Simulation summary

Compound	Space group	Case	Functional	Remark	Result	experiment
Cu₄SiCO₆	C2, #5	at 4 GPa	HSE03	-	calculated bandgap 2.75 eV	-
AlB₂N₃	R32, #155	-	r2SCAN+D3(BJ)	-	unit-cell edge length a 4.675 Å; c-axis length 20.08 Å; ρ 2.376 g/cm^3; mean NN distance 1.523 Å	-
wurtzite GaN	P63mc	at 8 GPa	GW (G₀W₀@PBEsol)	-	calculated minimum direct band gap 3.429 eV	GaN (wurtzite, P63mc) at ambient pressure: band gap 3.44 eV (300 K)
bcc caesium	-	-	vdW-DF2	-	mean atomic volume 85.1 Å^3/atom	volume 110.45 Å³/atom (5 K, diffraction)
beta-tritin tetranitride	-	-	PBE	doubtful: it includes the strain energy of another functional's geometry	heat of formation 0.45 eV/atom	-
Sn₄InPdAu₂	Pmn2₁, #31	at 0.5 GPa	r2SCAN	-	density of states within about 0.4 eV of the Fermi energy 0.379 states/eV per atom	-
In₆SbAs₂P₃	P31m, #157	-1% biaxial strain in the (0001) plane	PET-MAD-S 1.6 (machine-learned potential)	without LO-TO splitting	highest phonon wavenumber at q = 0 (without LO–TO splitting) 313 cm^-1	-
PtMnAs	F-43m, #216	no spin	PBE	doubtful	density of states within about 0.4 eV of the Fermi energy 2.319 states/eV per atom	-